Calculated properties

At the PBEsol level, Ni₃Fe₄ [I4/mmm] (ε = -3.6% along [001], all other strain components zero) (remark: doubtful: the average over energy may be far from the value at the Fermi level itself, and can even change the other way) shows a density of states within about 0.2 eV of the Fermi energy of 0.986 states/eV per atom and a spin polarization around the Fermi energy of 1.62 %.
According to PBEsol, SnHgAg₂Se₃Te [Cm] has a polycrystalline shear modulus in the Voigt-Reuss-Hill approximation of 13.15 GPa, a VRH Young's modulus of 36.18 GPa, a Poisson's ratio (Voigt–Reuss–Hill average) of 0.376, a polycrystalline P-wave velocity of 3.188 km/s, a polycrystalline transverse sound velocity of 1.421 km/s and a θ_D from the mean sound velocity of 155.9 K.
At the HSE06 level, AlIn₄P₃Sb₂ [Imm2] shows an E_form of -0.28 eV/atom.
According to r2SCAN+SOC, NiCrHf₂ [P4/mmm] (constrained to the Hf₂CrPt lattice) (remark: doubtful) has a magnetic moment per atom of 0.36 μB per atom.
According to HSE03, USn [Pm-3m] has a density of states within about 0.2 eV of the Fermi energy of 0.886 states/eV per atom, a spin polarization around the Fermi energy of 50.04 % and a maximum spin magnetic moment on a single atom of 2.798 μ_B.
According to PBEsol, Ga₂Co₄Y₂La [C2/m] has an E_form of -0.38 eV/atom.
Measurements on MgSc2S4 (Fd-3m) find a band gap of 3.0 eV (powder, 300 K, optical). At the PBE0 level, spinel magnesium scandium sulfide shows a computed band gap of 3.32 eV.
At the HISS level, Nb₅Ge [P6̄2m] shows a computed band gap of 0.00 eV.
According to PBEsol, rhombohedral LaAlO3 [R-3c] has a conduction-band effective mass of 0.79 mₑ.
According to MACE-MPA-0 (machine-learned potential), ReCsCl₆ [R3̄m] (at a pressure of 3 GPa) has a mean atomic volume of 27.6 Å3/atom.
At the r2SCAN level, Zr₃HfSb₂P₂ [P3m1] ((101̄0) plane strained biaxially by -1.5%) shows a unit-cell edge length c of 13.05 angstrom, a density of 7.572 g/cm3, a ⟨d_NN⟩ of 2.665 angstrom, a smallest first-neighbour distance of phosphorus of 2.563 angstrom, a maximum first-shell bond length around phosphorus of 2.617 angstrom and an out-of-plane strain normal to (101̄0) of 1.379 %.
According to PBEsol, tetragonal YC2 [I4/mmm] (+3.6% shear strain between [100] and [001]) has a density of states within about 0.2 eV of the Fermi energy of 0.250 states/eV per atom, an average v_F of 9.425 10⁵ m/s, a strain energy of 0.471 meV/atom and a shearing stress of 0.256 GPa.
At the r2SCAN level, Ge₇S₃SeTe₃ [R3m] shows a mean atomic volume of 24.2 Å3/atom.
According to AM05, BiCoLa₄Sb [Amm2] has a density of states within about 0.2 eV of the Fermi energy of 0.779 states/eV per atom.
According to r2SCAN, Ni₆PtCoSi₈ [Pm] ((001) plane strained biaxially by -2%) has a maximum first-shell bond length around nickel of 2.783 angstrom and an out-of-plane strain normal to (001) of 2.242 %.
According to r2SCAN, Cu₅In [P3̄m1] (constrained to the AgCu₅ lattice) has a density of states within about 0.2 eV of the Fermi energy of 0.259 states/eV per atom.
Experimentally, ZnO (P63mc) has a band gap of 3.3 eV (adamantine, 300 K). At the r2SCANh level, wurtzite zinc oxide [P6₃mc] shows a computed band gap of 2.10 eV.
At the HSE06 level, TlNp₃ [Pm3̄m] shows a density of states within about 0.2 eV of the Fermi energy of 0.626 states/eV per atom, a spin polarization around the Fermi energy of 39.26 % and a maximum spin magnetic moment on a single atom of 4.357 μ_B.
According to LDA, TiBiO₃ [P6₃/mmc] has a density of states within about 0.2 eV of the Fermi energy of 0.591 states/eV per atom.
According to SevenNet-l3i5 (machine-learned potential), VNiSi [P-62m] (remark: not the ground state) has a polycrystalline shear modulus in the Voigt-Reuss-Hill approximation of 69.50 GPa, a VRH Young's modulus of 187.8 GPa, a total energy with respect to the Pnma structure of 30.86 meV/atom, a Poisson's ratio (Voigt–Reuss–Hill average) of 0.351, a polycrystalline P-wave velocity of 6.959 km/s and a polycrystalline transverse sound velocity of 3.336 km/s.
According to PBEsol+SOC, In₂Au₃Pd₂ [C2/m] has a density of states within about 0.2 eV of the Fermi energy of 0.295 states/eV per atom.
According to HSE06, Au₃AgNi₂Cr₂ [Fmmm] has a density of states within about 0.2 eV of the Fermi energy of 0.208 states/eV per atom, a spin polarization around the Fermi energy of -4.86 % and a maximum spin magnetic moment on a single atom of 4.090 μ_B.
According to HSE06, YCa₃NP₂ [Immm] (-1.5% [001] uniaxial strain) has a computed band gap of 1.36 eV.
At the r2SCAN level, GaWP [C2] ((001) plane strained biaxially by +1.5%) shows a density of states within about 0.2 eV of the Fermi energy of 0.281 states/eV per atom, a strain energy of 5.174 meV/atom and a mean in-plane normal stress in the tension-positive convention of 3.892 GPa.
At the HSE06 level, Ag₂Nb [Immm] (constrained to the NbPt₂ lattice) shows a polycrystalline transverse sound velocity of 2.403 km/s and a θ_D from the mean sound velocity of 322.6 K.
At the HSE06 level, VNbAl₂O₈ [Pmma] shows a unit-cell parameter a of 5.805 angstrom, a length of lattice vector b of 5.791 angstrom, a unit-cell edge length c of 8.188 angstrom, a density of 3.931 g/cm3, a ⟨d_NN⟩ of 1.744 angstrom and a smallest first-neighbour distance of oxygen of 1.703 angstrom.
At the PBEsol level, CuLi₂AsS₄ [I4̄2m] shows a mean atomic volume of 18.9 Å3/atom.
At the r2SCAN level, FeTi2Ga2 [P4/mbm] (+3% biaxial strain in the (001) plane) (remark: doubtful) shows a strain energy of 12.91 meV/atom and a mean in-plane normal stress in the tension-positive convention of 4.205 GPa.
At the r2SCAN level, Fe₄CrTa [P3̄m1] (constrained to the TaMoFe₄ lattice) shows a magnetic moment per atom of 1.83 μB per atom.
At the r2SCAN+D3(BJ) level, Sn₃Hf₂Se₁₀ [C2/m] ((001) plane strained biaxially by +0.75%) (remark: doubtful: the gap is so narrow that the bands may be crossed or inverted) shows a computed band gap of 0.09 eV.
At the r2SCAN level, Ta₂Ru₂C₃ [C2/m] (constrained to the Cr₂Ta₂C₃ lattice) shows a density of states within about 0.2 eV of the Fermi energy of 0.448 states/eV per atom, a polycrystalline shear modulus in the Voigt-Reuss-Hill approximation of 144.6 GPa, a VRH Young's modulus of 384.5 GPa, a Poisson's ratio (Voigt–Reuss–Hill average) of 0.330, a polycrystalline P-wave velocity of 6.575 km/s and a polycrystalline transverse sound velocity of 3.314 km/s.
According to SG4, Zr4C2PO [R-3m] has a density of states within about 0.2 eV of the Fermi energy of 0.333 states/eV per atom.